First-principles data

tetragonal NbAg intermetallic (P4/mmm), -3% (001) biaxial strain | optB88-vdW | theoretical band gap: 0.0 eV
rhombohedral silver sodium oxide AgNa7O4 (R-3m) | DFT (PBEsol) | lowest zone-centre optic mode frequency (negative when imaginary): -85.19 cm^-1
monoclinic ordered MoSe1.25Te0.75 (Pm) | PBE+D3(BJ) | shortest center-to-vertex distance in the Mo coordination polyhedron: 2.524 angstrom | largest Mo–ligand distance in the first coordination shell: 2.710 angstrom
tetragonal MnSrSbF (P4/nmm), +0.75% (001) biaxial strain | PET-OMat-S (machine-learned potential) (remark: doubtful: it relaxed to a cell whose proportions differ from the given one's by over 8%) | E(ε) − E(0): 0.908 meV per atom | mean in-plane stress (negative in compression): 0.787 GPa
trigonal indium gallium aluminum arsenide InGaAlAs3 (P3m1), strained +1.8% in shear between [0001] and [11-20] | DFT (PBEsol) | theoretical band gap: 0.1 eV
trigonal HgSiN2 (P3m1), -2.4% (11-20) biaxial strain | DFT (PBEsol) (remark: doubtful) | electronic DOS in a window of about ±0.2 eV centered on the Fermi energy: 0.056 states/eV per atom
CaMgRb2F6 (Fm-3m), -1% uniaxial strain along [001] | DFT (PBE) | volume: 16 A^3/atom
Na3AuCl4 (I4/mmm) | DFT (PBE) | density ρ: 3.733 g/cc | average nearest-neighbor distance: 2.816 angstrom | lattice constant a: 5.632 angstrom | c: 11.44 angstrom | Na-site bond length averaged over the 6 nearest neighbours: 2.829 angstrom
α-gallium phosphate, under 4 GPa pressure | DFT (LDA) | lattice constant a: 4.662 angstrom | c: 10.82 angstrom | density ρ: 4.030 g/cc | average nearest-neighbor distance: 1.577 angstrom | shortest center-to-vertex distance in the O coordination polyhedron: 1.532 angstrom | largest O–ligand distance in the first coordination shell: 1.534 angstrom [experiment: GaPO4 (trigonal (quartz form), P3121) at ambient pressure: density 3.54 g/cm³ (X-ray density); GaPO4 (α-quartz homeotype, P3121) at ambient pressure: a = 4.901, c = 11.048 Å (single crystal, 298 K)]
MnSe (R-3m), +2% biaxial strain in the (11-20) plane | DFT (r2SCAN) | effective mass of electrons: 0.68 mₑ
C (carbon), 2D sheet, strained +3% along both in-plane axes | rSCAN | E(ε) − E(0): 58.84 meV per atom | average in-plane stress σ2D (+ tensile, − compressive): 11.33 N/m
orthorhombic scandium aluminum nitride Sc2AlN3 (Immm), strained +4.5% in shear between [001] and [100] | DFT (PBEsol) | average nearest-neighbor distance: 2.073 angstrom | shortest center-to-vertex distance in the Sc coordination polyhedron: 2.119 angstrom | largest Sc–ligand distance in the first coordination shell: 2.272 angstrom
SnSi7C8 (R3m), -1% uniaxial strain along [0001] | DFT (PBE) (remark: doubtful: the gap is so narrow that the bands may be inverted) | hole effective mass mh* harmonically averaged over directions: 0.628 mₑ
rhombohedral chromium iron silicide Cr3FeSi4 (R3), +1.2% (0001) biaxial strain | DFT (PBE) | electronic DOS in a window of about ±0.2 eV centered on the Fermi energy: 0.733 states/eV per atom | electron spin polarization in an energy window around EF: -9.77 % | maximum atom-resolved spin moment: 0.878 Bohr magnetons | E(ε) − E(0): 4.131 meV per atom | mean in-plane stress (negative in compression): 4.591 GPa
tetragonal ordered Hf0.8Ti0.2N (I4/mmm), +1% (001) biaxial strain | DFT (r2SCAN) | lattice constant a: 3.187 angstrom | c: 22.33 angstrom | density ρ: 12.18 g/cc | average nearest-neighbor distance: 2.204 angstrom | shortest center-to-vertex distance in the N coordination polyhedron: 2.136 angstrom | largest N–ligand distance in the first coordination shell: 2.291 angstrom
rhombohedral CsGeCl3 (cesium germanium chloride) (R3m) | DFT (PBEsol) (remark: doubtful) | theoretical Eg^dir: 1.209 eV
SiP2O7 (P63/m) | DFT (PBEsol) | volume: 12 A^3/atom [experiment: SiP2O7 (P21/c): volume 11.01 Å³/atom (diffraction)]
CdHgZnS3 (P3m1) | PBE+D3(BJ) | volume: 24 A^3/atom
MoSSe (P63mc), -0.8% uniaxial strain along [1-100] | DFT (LDA) (remark: doubtful) | effective mass of electrons: 0.50 mₑ
rhombohedral Pd4Al3Sn intermetallic (R3) | DFT (r2SCAN) | density ρ: 8.420 g/cc | average nearest-neighbor distance: 2.588 angstrom | lattice constant a: 7.005 angstrom | c: 8.707 angstrom | Sn-site bond length averaged over the 13 nearest neighbours: 2.884 angstrom
cubic strontium tungsten rhenium oxide Sr2WReO6 (Fm-3m) | SevenNet-l3i5 (machine-learned potential) | volume: 13 A^3/atom
CuCo2CrO4 (C2/m), -1% biaxial strain in the (001) plane | DFT (PBEsol) | largest Cr–ligand distance in the first coordination shell: 1.869 angstrom | perpendicular strain ε⊥ along the (001) normal: 1.081 %
orthorhombic SnCsI2Br (Imma), Imma-type ordering | DFT (r2SCAN) | density ρ: 4.293 g/cc | average nearest-neighbor distance: 3.265 angstrom | lattice constant a: 8.539 angstrom | b-axis lattice constant: 12.47 angstrom | c: 8.507 angstrom
monoclinic ordered Sc0.75In0.25N (C2/m), -1% (001) biaxial strain | SevenNet-0 (machine-learned potential) | volume: 12 A^3/atom
Ca2TiCrO6 (P4/mmm) | DFT (LDA) | electronic DOS in a window of about ±0.2 eV centered on the Fermi energy: 0.268 states/eV per atom | electron spin polarization in an energy window around EF: 93.51 % | maximum atom-resolved spin moment: 1.463 Bohr magnetons
monoclinic Ir3Ni3Cd8 intermetallic (C2/m), +0.8% (010) biaxial strain | DFT (PBE) | electronic DOS in a window of about ±0.4 eV centered on the Fermi energy: 0.765 states/eV per atom | E(ε) − E(0): 0.695 meV per atom | mean in-plane stress (negative in compression): 0.992 GPa
nantokite (copper(I) chloride), +1.5% (110) biaxial strain | GFN1-xTB (tight binding) (remark: without LO-TO splitting) | ω_max(Γ): 216 cm^-1 [experiment: unstrained CuCl (F-43m): highest zone-centre phonon 166 cm⁻¹ (4.2 K, inelastic neutron scattering)]
cubic ordered Al0.75In0.25P (P-43m), uniaxially strained by +1% along [001], zero transverse strain | PBE+D3(BJ) | E(ε) − E(0): 0.804 meV per atom | applied uniaxial stress (σ > 0 for tension): 1.167 GPa
trigonal ordered W0.5Mo0.5N (P-3m1), -1.5% (0001) biaxial strain | DFT (PBE) | perpendicular strain ε⊥ along the (0001) normal: 0.941 %
PdMn (P4/mmm) | DFT (LDA) (remark: doubtful: the run may have ended in a false, metastable or unconverged electronic or spin state) | formation energy from the elements: 0.0 eV/atom
trigonal CrBr2 (chromium(II) bromide) (P-3m1) | DFT (r2SCAN) | magnetic moment: 1.3 μB per atom
Ge2Bi3SbTe8, 2D sheet, strained +3% along both in-plane axes | HSE06@PBE | electron affinity (EA): 4.4 eV